When rhombohedral ordered Mg0.2Cd0.8S (R3m, rhombohedral) (-2.4% (11-20) biaxial strain) is calculated with PBE0, the cell volume per atom is 24.3 A^3/atom. When triclinic Ga3P3Te4Se2 (P-1, triclinic) is calculated with LDA, the mean density of states in a window of roughly ±0.4 eV centred on E_F is 0.351 states/eV per atom. We ran BEEF-vdW on CuAu-type InCuS2 and found that its elastic constant C44 is 33.02 GPa, its ν (Hill average) is 0.322, its polycrystalline P-wave velocity is 4.529 km s⁻¹, its transverse wave speed c_T in a polycrystalline solid is 2.321 km s⁻¹ and its Debye temperature from elastic constants is 274.9 K. Experiment gives InCuS2 (I-42d) a Debye temperature of 273 K (calorimetric, low-temperature heat capacity). When cubic AlCoIrTi (F-43m, cubic) (4 GPa) is calculated with r²SCAN, the cell volume per atom is 13.2 A^3/atom. When Sn3Si3Ge2 (Cm) is calculated with HISS, the cell volume per atom is 25.6 A^3/atom. When orthorhombic MoW2Ta (Immm, orthorhombic) is calculated with GGA-PBEsol, the cell volume per atom is 16.0 A^3/atom. When NbIrPb (F-43m) is calculated with optB88-vdW (remark: without LO-TO splitting), the highest optical phonon frequency at Γ is 171 1/cm. We ran GGA-PBEsol on tetragonal NiPdIn2 (P4/mmm, tetragonal) ([001], [100] shear strain component = +6.75%) and found that its min. optical phonon freq. at Γ (imag. as negative) is 41.53 1/cm. We ran PET-OMat-S (machine-learned potential) on Sc2Cd (Cmcm) and found that its bulk modulus K is 60 GPa. We ran r²SCAN on trigonal HgCdBeS3 (P3m1, trigonal) and found that its directionally averaged hole effective mass (harmonic mean) is 0.414 mₑ. We ran GGA-PBEsol on monoclinic As3AlN3Sb (Cm, monoclinic) and found that its cell volume per atom is 16.2 A^3/atom. When hexagonal Ni3Pd3GeSi2 (P-6, hexagonal) is calculated with r²SCAN, the mean density of states in a window of roughly ±0.2 eV centred on E_F is 0.251 states/eV per atom. We ran HSE on rhombohedral FeYB2O6 (R-3, rhombohedral) (remark: not the ground state) and found that its mass density is 4.211 g/cm³, its mean nearest-neighbor separation is 1.531 Å, its unit cell dimension a is 4.788 Å, its c-axis length is 15.63 Å and its ⟨d_NN⟩ (Y site, 6-fold coordination) is 2.292 Å. When SnSi7C8 (R3m) is calculated with PET-OMat-S+D3(BJ) (machine-learned potential), the min. optical phonon freq. at Γ (imag. as negative) is 78.42 1/cm, the direction-averaged lattice contribution to the thermal conductivity at room temperature is 156.9 W/m·K, the κ_ph(300 K) perpendicular to the c axis is 207.2 W/m·K, the κ_ph ∥ c at room temperature is 56.11 W/m·K and the average lattice thermal conductivity of the isotopically pure crystal at room temperature is 190.8 W/m·K. When tetragonal NiPt2W (I4/mmm, tetragonal) is calculated with HISS, the mean density of states in a window of roughly ±0.2 eV centred on E_F is 0.404 states/eV per atom and the mean Fermi speed is 4.943 10⁵ m/s. We ran rev-vdW-DF2 on monoclinic ZnCd5Se2S2Te2 (Cm, monoclinic) and found that its cell volume per atom is 29.4 A^3/atom.